DFT results

monoclinic tungsten(VI) oxide (space group #14) (under uniaxial strain of +3% in the [010] direction) was studied in PET-MAD-S 1.6 (machine-learned potential) (remark: without LO-TO splitting), where its ω_max(Γ) equals 1038 cm-1.
BeAg2TiSe4 (space group I-4) was studied in SevenNet-0 (machine-learned potential) (remark: without LO-TO splitting), where its ω_max(Γ) equals 452 cm-1.
monoclinic tungsten oxytribromide (space group #12) was studied in rVV10 (remark: without LO-TO splitting), where its ω_max(Γ) equals 539 cm-1.
Within HSE12s, orthorhombic NiGe (space group Pnma) (-3% biaxial strain in the (001) plane) (remark: without LO-TO splitting) is found to have an ω_max(Γ) of 293 cm-1.
tetragonal BeCu2SiTe4 (space group #82) was studied in PET-OMat-S (machine-learned potential) (remark: without LO-TO splitting), where its ω_max(Γ) equals 433 cm-1.
Within HSE06, tetragonal ordered NbTiGe0.5Si0.5 (space group #99) (remark: without LO-TO splitting) is found to have an ω_max(Γ) of 411 cm-1.
monoclinic barium aluminate (space group #5) (under uniaxial strain of -2.4% in the [001] direction) was studied in PBEsol (remark: without LO-TO splitting), where its ω_max(Γ) equals 930 cm-1.
rhombohedral LaTaC2 (space group #166) was studied in PET-OMat-S (machine-learned potential) (remark: without LO-TO splitting), where its ω_max(Γ) equals 619 cm-1.
rhombohedral In3Ga2P3Bi2 (space group #160) was studied in r2SCAN (remark: without LO-TO splitting), where its ω_max(Γ) equals 374 cm-1.
Within HSE06, monoclinic Zr2N2O (space group #12) (remark: without LO-TO splitting) is found to have an ω_max(Γ) of 703 cm-1.
Within r2SCAN, WC-type zirconium monosulfide (remark: without LO-TO splitting) is found to have an ω_max(Γ) of 322 cm-1.
Sr2Ag (space group I4/mcm) was studied in PET-OMat-S (machine-learned potential) (remark: without LO-TO splitting), where its ω_max(Γ) equals 107 cm-1.
beta-zirconium monosilicide (space group #63) was studied in HSE06 (remark: without LO-TO splitting), where its ω_max(Γ) equals 403 cm-1.
Within PBEsol, orthorhombic TiAu5 (space group #65) (P = 5 GPa) (remark: without LO-TO splitting) is found to have an ω_max(Γ) of 219 cm-1.
tetradymite-type Hf2PTe2 was studied in optB88-vdW (remark: without LO-TO splitting), where its ω_max(Γ) equals 335 cm-1.
monoclinic Cu2HfSTe2 (space group #12) was studied in PBEsol (remark: without LO-TO splitting), where its ω_max(Γ) equals 300 cm-1.
tetragonal ordered Cd0.4Zn0.6S0.8Se0.2 (space group #119) (keeping the Mg2Zn3S4Se lattice) was studied in PBEsol (remark: without LO-TO splitting), where its ω_max(Γ) equals 325 cm-1.
CsLaS2 (space group R-3m) was studied in r2SCAN (remark: without LO-TO splitting), where its ω_max(Γ) equals 243 cm-1.
trigonal CaMgPd2Ga2 (space group #164) was studied in PET-OMAD-S (machine-learned potential) (remark: without LO-TO splitting), where its ω_max(Γ) equals 264 cm-1.
antiperovskite Mg3NBi (P = 20 GPa) was studied in r2SCAN (remark: without LO-TO splitting), where its ω_max(Γ) equals 602 cm-1.
CuInTe2 (space group I-42d) was studied in PET-OMAD-S (machine-learned potential) (remark: without LO-TO splitting), where its ω_max(Γ) equals 182 cm-1.
Zr3TaC2N2 (space group R-3m) (+3% biaxial strain in the (0001) plane, other dimensions held) was studied in r2SCAN (remark: without LO-TO splitting), where its ω_max(Γ) equals 608 cm-1.
orthorhombic Sc5YN6 (space group #47) was studied in PET-OMAD-S (machine-learned potential) (remark: without LO-TO splitting), where its ω_max(Γ) equals 647 cm-1.
hexagonal aluminum oxide (space group #194) was studied in MACE-MPA-0 (machine-learned potential) (remark: without LO-TO splitting), where its ω_max(Γ) equals 811 cm-1. In experiments on Al2O3 (corundum, R-3c), the highest zone-centre phonon is 751 cm⁻¹ (ceramic, Raman backscattering).
Within HSE06, CaCu4In (space group F-43m) (+0.75% uniaxial strain along [001]) (remark: without LO-TO splitting) is found to have an ω_max(Γ) of 232 cm-1.
rocksalt strontium oxide (space group #225) (under +2.4% shear between [001] and [110]) was studied in PET-OMAD-S (machine-learned potential) (remark: without LO-TO splitting), where its ω_max(Γ) equals 199 cm-1. In the lab, unstrained SrO (Fm-3m) shows a highest zone-centre phonon of 227 cm⁻¹ (infrared dielectric response).
Within GFN1-xTB (tight binding), Rh7Ga (space group Fm-3m) (+0.8% uniaxial strain along [001]) (remark: without LO-TO splitting) is found to have an ω_max(Γ) of 254 cm-1.
Within PET-OMAD-S (machine-learned potential), orthorhombic ordered YHf0.5Ti1.5Ir2 (space group #21) (under uniaxial strain of -1.6% in the [100] direction) (remark: without LO-TO splitting) is found to have an ω_max(Γ) of 327 cm-1.
monoclinic NbMoGe4 (space group #12) was studied in PET-OMat-S (machine-learned potential) (remark: without LO-TO splitting), where its ω_max(Γ) equals 239 cm-1.
tetragonal TaPd6Al (space group #123) was studied in r2SCAN (remark: without LO-TO splitting), where its ω_max(Γ) equals 229 cm-1.
rhombohedral Cs2InBiI6 (space group #148) was studied in r2SCAN (remark: without LO-TO splitting), where its ω_max(Γ) equals 111 cm-1.
Within LDA, VCo2Zn (space group P4/mmm) (remark: without LO-TO splitting) is found to have an ω_max(Γ) of 298 cm-1.